Calculated properties

## Cs₂Na₂HfSe₄ (C222, orthorhombic), lattice fixed to that of Cs₂Ag₂HfSe₄
DD-PBE0 results
theoretical E_gap: 4.06 eV

## CoRu₂Cu (P4/mmm, tetragonal)
r²SCAN-L results
density of electronic states g(E) within roughly 0.2 eV on either side of the Fermi level: 1.250 states/eV per atom
mean Fermi speed: 3.159 10⁵ m/s
spin polarization near the Fermi level: -9.15 %
largest single-site spin moment (m_max): 0.886 μB

## chalcopyrite AgTlTe₂
TM results
E_form: 0.01 eV/atom
experiment: AgTlTe2 (I-4m2): formation enthalpy = -62.1 kJ/mol (298 K, EMF)

## wurtzite zinc polonide, +1% biaxial strain parallel to (0001)
SG4 results
volume: 31.3 Å³/atom
experiment: unstrained ZnPo (F-43m): volume = 31.39 Å³/atom (diffraction)

## ZnGeAs2 (Aem2)
hybrid DFT (HSE06) results
theoretical E_gap: 0.39 eV
experiment: ZnGeAs2 (I-42d): band gap = 1.16 eV (thermal gap, extrapolated to 0 K, conductivity)

## MgZrS₂ (P6₃/mmc, hexagonal)
DFT (PBEsol) results
volume: 17.3 Å³/atom

## beta-krypton difluoride (P4₂/mnm, tetragonal), pressurized to 2 GPa
HSE06+D3 results
me*: 1.05 m0

## Cs₃InF₆ (Fm-3m, cubic)
PBE0 results
theoretical minimum direct band gap: 8.418 eV

## Ta₃Co₄Ge₂Si₂ (Immm, orthorhombic), lattice fixed to that of Zr₃Co₄Ge₂Si₂
DFT (PBEsol) results
density of electronic states g(E) within roughly 0.4 eV on either side of the Fermi level: 0.599 states/eV per atom
VRH shear modulus G: 92.38 GPa
Young's modulus (Voigt–Reuss–Hill average): 232.4 GPa
Poisson's ratio νH in the Hill approximation: 0.258
polycrystalline longitudinal elastic wave velocity vl: 5.192 km s⁻¹
isotropic aggregate VS: 2.965 km s⁻¹

## TaW₂B₄ (Immm, orthorhombic), sheared by +1.12% between the [100] and [010] axes
DFT (LDA) results
density of electronic states g(E) within roughly 0.2 eV on either side of the Fermi level: 0.298 states/eV per atom
elastic strain energy: 1.042 meV per atom
σ_shear: 3.118 GPa

## Co₅Al (P4/mmm, tetragonal), lattice fixed to that of Pt₅Al
DFT (PBEsol) results
average nearest-neighbour interatomic distance: 2.633 Å
mean Co-site bond distance (CN = 12): 2.727 Å

## VRh7 (P-6m2), on the lattice of VCo7
SevenNet-l3i5 (machine-learned potential) results
VRH shear modulus G: 127.9 GPa
Young's modulus (Voigt–Reuss–Hill average): 318.6 GPa
c11: 426.8 GPa
c12: 184.9 GPa
c13: 31.65 GPa
c33: 530.0 GPa

## Fe₄IrPd₃ (P4/mmm, tetragonal)
PET-OMat-S (machine-learned potential) results
lowest zone-center optical phonon frequency (negative if imaginary): 57.84 cm⁻¹

## Mn₅Ni (Amm2, orthorhombic), +1% uniaxial strain parallel to [010]
DFT (r2SCAN) results
density of electronic states g(E) within roughly 0.2 eV on either side of the Fermi level: 1.258 states/eV per atom
elastic strain energy: 0.857 meV per atom
uniaxial stress (tension positive): 2.850 GPa

## Na2InH5 (P4/mmm)
DFT (PBEsol) results
volume: 14.5 Å³/atom

## stannite copper cadmium germanium selenide (I-42m, tetragonal), -2% biaxial strain parallel to (001)
PET-OMat-S (machine-learned potential) results
volume: 23.5 Å³/atom